compound & space group & case & theory & cell volume per atom [Å³ per atom] & expt. \\
\hline
Ge₂TaSe₄ & P6̄m2, no. 187 & - & r²SCAN+rVV10 & 24.4 & - \\
Fe₂In₂Th₄AsPO₁₀ & P4mm, no. 99 & - & r2SCAN & 16.2 & - \\
V₃As₂Se₃ & P1, no. 1 & - & HSE06+D3 & 19.2 & - \\
In₂Ge₃N₄ & P1̄, no. 2 & - & r2SCAN & 16.2 & - \\
Ca₂MnV₃O₆ & C2/m, no. 12 & - & r2SCAN & 11.1 & - \\
KPbP & P6₃mc, no. 186 & - & r²SCAN+rVV10 & 30.6 & - \\
CSb₇ & R3m, no. 160 & - & r²SCAN+rVV10 & 28.8 & - \\
TeO₃ & C2/c, no. 15 & - & r²SCANh & 13.6 & TeO3 (R-3c): volume 11.27 Å³/atom (diffraction) \\
AgCuPdO₂ & C2/m, no. 12 & - & r2SCAN & 12.8 & - \\
SrScIO6 & P312 & - & r2SCAN & 14.5 & - \\
CdGaAsO & P21/c & - & r²SCAN+rVV10 & 18.7 & - \\
tetragonal BaFe₂As₂ & I4/mmm, no. 139 & - & PBEsol & 19.0 & volume 20.43 Å³/atom (293 K, diffraction) \\
Na₄MoSe₅ & P1, no. 1 & - & r2SCAN & 26.6 & - \\
NbO2F & Pc & - & r2SCAN & 14.9 & - \\
InAlTeSe & R3m, no. 160 & - & optB86b-vdW & 30.1 & - \\
PtRh₂Se₅ & P1̄, no. 2 & spin polarisation off & r²SCAN+rVV10 & 19.6 & - \\
Au₂Si₃Bi & P1̄, no. 2 & - & r2SCAN & 21.5 & - \\
Ca₃Cu₈O₁₁ & P2/m, no. 10 & - & r²SCAN+U+rVV10 & 11.8 & - \\
HfMnNiZn₂Ge₄ & P4/nmm, no. 129 & - & r2SCAN & 16.5 & - \\
Rh₂Si₂Se & P1̄, no. 2 & - & r²SCAN+rVV10 & 17.5 & - \\
Sr4O3 & Cmmm & - & r2SCAN & 21.0 & - \\
MgZn₂Ga₂P₄ & Cm, no. 8 & spin polarisation off & r²SCAN+rVV10 & 19.6 & - \\
U₂Nb & P6/mmm, no. 191 & spin polarisation off & r2SCAN & 19.0 & - \\
IrCuSi₂ & C2/m, no. 12 & - & r2SCAN & 14.0 & - \\
Sr4ZnO5 & C2/m & - & r2SCAN & 16.1 & - \\
BiRuO₄ & Pna2₁, no. 33 & - & r²SCAN+rVV10 & 12.4 & - \\
CuC5 & R-3m & - & r²SCAN+rVV10 & 10.2 & - \\
NiRh₇S₁₂ & P1, no. 1 & - & r2SCAN & 15.6 & - \\
MnNiSi₂ & P2₁, no. 4 & - & r2SCAN & 11.3 & - \\
CsIn₄Bi₃ & R3̄c, no. 167 & - & r²SCAN+rVV10 & 38.2 & - \\
Cs₂Au₂CdBi₂ & Ibam, no. 72 & - & r2SCAN & 42.2 & - \\
AuIrO₄ & C2/c, no. 15 & - & r2SCAN & 11.7 & - \\